Calculated properties

1. Li2HgSiSe3Te [Cm, monoclinic]: r2SCAN avg. distance from Li to its 4 NNs 2.581 angstrom
2. Ba2HfO4 [I4/mmm]: rMGGAC theoretical bandgap energy 4.00 eV
3. coesite (silicon(IV) oxide), +2.4% biaxial strain in the (100) plane, other dimensions held: r2SCAN (remark: without LO-TO splitting) highest phonon wavenumber at q = 0 (without LO–TO splitting) 1166 1/cm; vs observed: unstrained SiO2 (P42/mnm): highest zone-centre phonon = 966.2 cm⁻¹ (Raman)
4. CsYSeTe [R3m, rhombohedral]: PBEsol min. optical phonon freq. at Γ (imag. as negative) 55.25 1/cm, mean electronic dielectric constant ε∞ 6.496, long-wavelength index of refraction (isotropic average) 2.549, optical birefringence (extraordinary minus ordinary) -0.307
5. V3Zn [Pm-3n]: vdW-DF3-opt2 enthalpy of formation 0.02 eV/atom
6. InAlN2 [I-42d, tetragonal], -1.5% uniaxial strain along [001]: PBEsol E(ε) − E(0) 1.083 meV/atom, uniaxial tensile stress (negative in compression) -1.686 GPa
7. Nb2PtNi [P4/mmm, tetragonal]: LDA enthalpy of formation -0.41 eV/atom
8. TiMo3CN [Imm2]: rev-vdW-DF2 density of states within about 0.2 eV of the Fermi energy 0.499 states/eV per atom